Simulation summary

1. trigonal BaBi(PO4)2 in P-3: DFT (r2SCAN) volume per atom 14.7 A^3/atom
2. rhombohedral terbium monobromide (TbBr) in R-3m: r2SCAN+rVV10 volume per atom 30.2 A^3/atom
3. monoclinic CaMoO3 in P2_1/c: r2SCAN+U volume per atom 12.0 A^3/atom; vs measured: CaMoO3 (Pnma): volume = 11.84 Å³/atom (diffraction)
4. Rb4NpO6 in R-3c: DFT (r2SCAN) volume per atom 20.8 A^3/atom
5. rock-salt NbC in Fm-3m: r2SCAN0 volume per atom 11.0 A^3/atom; vs measured: volume = 11.16 Å³/atom (diffraction)
6. monoclinic cupric oxide: PBE0 volume per atom 10.8 A^3/atom; vs measured: volume = 10.13 Å³/atom (diffraction)
7. monoclinic YVO3 in P2_1/c: r2SCAN+U volume per atom 11.2 A^3/atom; vs measured: YVO3 (Pnma): volume = 11.14 Å³/atom (diffraction)
8. tetragonal Zr4PtSi in P4/mcc: DFT (r2SCAN) volume per atom 19.9 A^3/atom
9. monoclinic Rb8I3Cl4 in C2/m: r2SCAN+rVV10 volume per atom 44.7 A^3/atom
10. monoclinic Ba8As3P2 in P2/m: r2SCAN+rVV10 volume per atom 41.3 A^3/atom
11. cubic Fr2AlF6 in Fm-3m: DFT (r2SCAN) volume per atom 21.3 A^3/atom
12. CsNaBiF6 in P-31c: DFT (r2SCAN) volume per atom 22.0 A^3/atom